DFT results

MACE-MPA-0 (machine-learned potential) run on monoclinic Zr2TiNiSi4 (zirconium titanium nickel silicide) (space group Pm) finished: mean atomic volume = 15.4 Å^3/atom
rev-vdW-DF2 run on monoclinic B6N5P (space group Cm) finished: mean atomic volume = 10.8 Å^3/atom
LDA run on trigonal Ge2In2O5 (space group P-3m1) finished: mean atomic volume = 12.9 Å^3/atom
GGA-PBEsol run on monoclinic NaSb (sodium antimonide) (space group P2_1/c), (100)-plane biaxial strain: -1.6% finished: mean atomic volume = 28.5 Å^3/atom; vs expt.: unstrained NaSb (P21/c): volume 29.80 Å³/atom (diffraction)
GGA-PBEsol run on orthorhombic Y-Hf-Co-Hg compound Y3Hf3CoHg2 (space group Amm2), -2.4% uniaxial strain parallel to [010] finished: mean atomic volume = 22.5 Å^3/atom
r²SCAN run on trigonal Au-In compound AuIn2 (space group P-3m1) finished: mean atomic volume = 23.5 Å^3/atom; vs expt.: AuIn2 (Fm-3m): volume 22.91 Å³/atom (diffraction)
GGA-PBEsol run on KAlO2 (space group Fd-3m) finished: mean atomic volume = 16.3 Å^3/atom; vs expt.: KAlO2 (Pbca): volume 14.35 Å³/atom (diffraction)
PET-OMAD-S (machine-learned potential) run on Pt5Pd3Si8 (space group Pm) finished: mean atomic volume = 14.8 Å^3/atom
GGA-PBEsol run on rhombohedral YAlO3 (yttrium aluminum oxide) (space group R-3c) finished: mean atomic volume = 10.0 Å^3/atom; vs expt.: YAlO3 (P63/mmc): volume 12.34 Å³/atom (diffraction)
LDA run on trigonal ZrCr2MoN4 (zirconium chromium molybdenum nitride) (space group P3m1), P3m1 configuration, 12% heteroatomic pairs (remark: not the ground state) finished: mean atomic volume = 9.2 Å^3/atom
GGA-PBE run on monoclinic MgMnOSe (space group Pm) finished: mean atomic volume = 15.4 Å^3/atom
optB88-vdW run on orthorhombic ordered Mg0.5Zn0.5S0.75Se0.25 (space group Amm2), (100)-plane biaxial strain: -1% finished: mean atomic volume = 22.6 Å^3/atom
SevenNet-0 (machine-learned potential) run on orthorhombic CrW3C2N2 (space group Fmm2), (001)-plane biaxial strain: +1.2% finished: mean atomic volume = 10.2 Å^3/atom
PET-OMAD-S+D3(BJ) (machine-learned potential) run on t-Se, -3% uniaxial strain parallel to [1-100] finished: mean atomic volume = 22.1 Å^3/atom; vs expt.: unstrained Se (P3121): volume 26.10 Å³/atom (diffraction)
LDA run on Si5C3Ge2 (space group R3m) finished: mean atomic volume = 14.2 Å^3/atom
BLYP run on cubic BaFeO3, ferromagnetic (001) sheets with alternating magnetization finished: mean atomic volume = 13.1 Å^3/atom; vs expt.: BaFeO3 (R3m): volume 13.08 Å³/atom (293 K, diffraction)
GFN1-xTB (tight binding) run on In4P3N (space group P-43m) finished: mean atomic volume = 24.2 Å^3/atom
GGA-PBEsol run on monoclinic ordered Sn0.2Ge0.8Se0.2Te0.8 (space group Cm) finished: mean atomic volume = 26.2 Å^3/atom
LAK run on BC8 Sn finished: mean atomic volume = 35.4 Å^3/atom; vs expt.: Sn (I41/amd): volume 27.05 Å³/atom (diffraction)
GGA-PBE run on rhombohedral ordered NiGe0.25Si0.75 (space group R3) finished: mean atomic volume = 12.0 Å^3/atom
GGA-PBE run on hexagonal GaN, (11-20)-plane biaxial strain: +1.2% finished: mean atomic volume = 12.4 Å^3/atom; vs expt.: unstrained GaN (P63mc): volume 11.52 Å³/atom (diffraction)
GGA-PBEsol run on antifluorite Be2C finished: mean atomic volume = 6.7 Å^3/atom; vs expt.: volume 6.77 Å³/atom (diffraction)
GGA-PBEsol run on cubic LaAlO3 (space group Pm-3m), +1.5% uniaxial strain parallel to [111] finished: mean atomic volume = 10.8 Å^3/atom; vs expt.: unstrained LaAlO3 (Pm-3m): volume 11.11 Å³/atom (diffraction)
GGA-PBEsol run on NbNF (space group Pmn21) finished: mean atomic volume = 12.6 Å^3/atom